DFT results

Nb3MoO8 (space group Cmmm) / PBEsol / net moment: 0.10 μB per atom
O$_2$PbSTi (space group P4/mmm), at the lattice parameters of PbHfO$_2$S / PBE / calculated band gap: 0.58 eV
In$_2$Ni$_3$Pd (space group I4mm) / r2SCAN (remark: doubtful: it includes the strain energy of another functional's geometry) / energy of formation: -0.12 eV per atom
InN$_6$Sc$_5$ (space group C2/m) / PET-OMat-S (machine-learned potential) / volume: 11.8 Å³ per atom
L12 Pt$_3$Ti (space group Pm$\bar{3}$m), -1.2% equibiaxial strain in (001) / MEAM (force field) / lowest optical phonon at the zone centre (negative if imaginary): 124.5 cm⁻¹
GaGe$_2$SbTe$_5$ (space group P3m1) / LDA / volume: 26.4 Å³ per atom
Se$_4$TiZr, ultrathin sheet, under an in-plane biaxial strain of -1.6% / PET-OMat-S (machine-learned potential) / lowest optical phonon at the zone centre (negative if imaginary): -61.19 cm⁻¹
GaN$_4$Sc$_3$ (space group Pm) / PBE / volume: 13.1 Å³ per atom
BiIn3O6 (space group R3), +2% biaxial strain in the (0001) plane / MACE-MPA-0 (machine-learned potential) / volume: 14.3 Å³ per atom
Al$_2$LaLuO$_6$ (space group P4/mmm) / r2SCAN (remark: doubtful) / hole mass (harmonic mean over directions): 0.871 m_e
HfN$_4$Nb$_2$Ta (space group Pmm2) / PET-OMat-S (machine-learned potential) (remark: without LO-TO splitting) / top optical phonon: 647 cm⁻¹
CGePb$_2$ (space group P3m1) / PBEsol / density: 8.439 g/cm³ / mean distance to the nearest neighbour: 2.445 Å / lattice constant a: 4.038 Å / lattice constant c: 13.90 Å / mean distance from the Pb site to its first shell of neighbours: 2.479 Å
N$_3$Ru$_2$Ta$_4$ (space group C2/m), +0.75% equibiaxial strain in (001) / PBEsol / volume: 12.6 Å³ per atom
HfS$_2$Se$_2$Ti, ultrathin sheet, under an in-plane biaxial strain of +0.8% / HSE03 / electron affinity: 5.30 eV
Ta3Nb3CN5 (space group P4mm) / AM05 / calculated band gap: 0.00 eV
Mn$_3$S$_4$ (space group Fd$\bar{3}$m) / r2SCAN (remark: not the ground state; doubtful: it includes the strain energy of another functional's geometry) / energy of formation: -0.95 eV per atom
GaInSTe (space group Pm) / PET-OMat-S (machine-learned potential) / energy of formation: -0.39 eV per atom
MnAl (space group Pm-3m) / MS2 / energy of formation: -0.25 eV per atom [measured: MnAl (phase not stated): formation enthalpy = -43.4 kJ/mol]
SSeSn (space group P3m1), biaxially strained by +1.6% in the (0001) plane, cell otherwise fixed / revPBE+D3(BJ) / calculated band gap: 0.51 eV [measured: SSeSn (alloy, P-3m1): band gap = 1.59 eV (nanostructure, diffuse reflectance)]
NiPdSi$_2$ (space group P2$_1$) / PBEsol / lattice constant a: 4.477 Å / lattice constant b: 4.860 Å / lattice constant c: 4.642 Å / density: 7.281 g/cm³ / mean distance to the nearest neighbour: 2.399 Å / β of the conventional cell: 92.44 °
PbSi$_3$Sn$_6$ (space group Cm), -4.5% uniaxial deformation along [100], cell otherwise fixed / PBE / density of states within about 0.2 eV of the Fermi level: 0.040 states/eV per atom
In2SbP (space group P-4m2) / PBE / bulk modulus: 46 GPa
copper(II) selenide (CuSe) (space group P4/nmm) / PBE+D3(BJ) (remark: without LO-TO splitting) / top optical phonon: 239 cm⁻¹ [measured: CuSe (hexagonal CuSe, P63/mmc): highest zone-centre phonon = 262 cm⁻¹ (powder, micro-Raman spectroscopy)]
Ni$_2$Ta (space group I4/mmm), +0.75% equibiaxial strain in (100) / MACE-MPA-0 (machine-learned potential) / lowest optical phonon at the zone centre (negative if imaginary): 139.5 cm⁻¹